Calculated properties

When MgHfN2 in I41/amd, #141 (face: (1 0 0)) is calculated with a search for surface states (r2SCAN), the calculated energy range of the band gap covered by surface states is 0.07 eV, the calculated extent of occupied surface states into the band gap is 0.07 eV and the calculated extension of empty surface states into the gap from the conduction band edge is 0.00 eV.
When the (11-2) surface of Ti3Pt7 in C2/m is calculated with DFT-r2SCAN, the work function φ is 5.0 eV.
We ran DFT-r2SCAN on olivine-type LiInSiO4 and found that its mean atomic volume is 11 Å^3/atom. Experimentally, it has a volume of 11.02 Å³/atom (293 K, diffraction).
When In3AlO6 in R-3 is calculated with r2SCAN+rVV10, the formation energy is -2.3 eV/atom.
We ran RPBE on PdPt6Cu (111) in Fm-3m, #225 and found that its hydrogen adsorption energy calculated with the RPBE functional is -0.43 eV, its oxygen adsorption energy calculated with the RPBE functional is 1.31 eV and its ΔE_H* − ΔE_O* (RPBE) is -1.74 eV.
When ScGa2 (010) in Cmmm, #65 is calculated with RPBE, the nitrogen adsorption energy calculated with the RPBE functional is -0.63 eV.
When aluminium sulphide in R-3m, #166 is calculated with r2SCAN+D4, the elastic shear modulus is 26 GPa and the Young's modulus E is 66 GPa.
When LaIrIn2 (010) in Cmcm, #63 is calculated with RPBE (remark: on (010), nearest to In), the RPBE dissociative adsorption energy of H2 (adjacent fragments) is -0.12 eV.
We ran r2SCANh on cuprous phosphate in C2/m, #12 (spin-paired calculation) and found that its mean atomic volume is 11 Å^3/atom.
We ran DFT-r2SCAN on Cu3Co9O16 in C222 (remark: the magnetic order is undecided) and found that its largest site-resolved magnetic moment is 2.33 Bohr magnetons, its magnetization is 0.00 T, its magnitude of the spin polarization at the Fermi level is 69 % and its E(lowest non-FM order) − E(FM) is -6 meV per magnetic atom.
When Ag2GeS3 in Cmc21, #36 is calculated with r2SCAN, of the electrons alone, at long wavelengths, the refractive index is 2.682 and the birefringence Δn is 0.154.
When indium(II) sulfide in P63/mmc, #194 is calculated with DFT-HSE06, the free-standing single-layer band gap calculated with the HSE06 hybrid functional is 2.73 eV.
When Ba24RhMo7O48 in P-1, #2 is calculated with DFT-r2SCAN, the theoretical density is 6.22 g/cm³, the energy above the convex hull of competing phases is -1 meV/atom and the cohesive energy Ec is 5.61 eV/atom.
When Ag2HgSnSe4 in I-4, #82 is calculated with DFT-HSE06, the calculated lowest direct bandgap is 0.54 eV and the calculated SOC-corrected band gap is 0.45 eV.
When Na2SnSe3 in P21/c, #14 is calculated with DFT-r2SCAN, the theoretical density is 3.91 g/cm³, the energy above the convex hull of competing phases is 11 meV/atom and the cohesive energy Ec is 3.10 eV/atom. When Na2SnSe3 (monoclinic) is measured, the density is 3.92 g/cm³ (experimental density).
We ran revTPSS on interstitial O in Zr10Si3Sb3 in P-62m and found that its change in total magnetic moment of the cell on adding one O atom is 0.00 Bohr magnetons.
We ran r2SCAN+rVV10 on the (102) surface of TiS3 in P21/m and found that its γ_surf is 0.3 J/m^2.
We ran BEEF-vdW, on RPBE's structures on CaYAl4 (111) in F-43m, #216 and found that its Cl adsorption energy (BEEF-vdW) is -2.62 eV.
When Li4UO5 in I4/m is calculated with DFT-r2SCAN, the bulk modulus B is 88 GPa.
When MgZr6Pb in P-6m2, #187 is calculated with DFT-r2SCAN, the bulk modulus B is 92 GPa.
When the (211) surface of Sc4Ir3Zn in I4/mmm is calculated with DFT-r2SCAN, the γ_surf is 1.9 J/m^2.
When Li2Mn3F8 in P-1 is calculated with r2SCAN+U, the calculated lowest direct bandgap is 4.18 eV.
We ran r2SCAN+U on IrV3O9 in C2/c, #15 and found that its mean atomic volume is 15 Å^3/atom.
We ran DFT-r2SCAN on ScMgIn (11-20) in P63/mmc, #194 and found that its γ_surf is 1.1 J/m^2.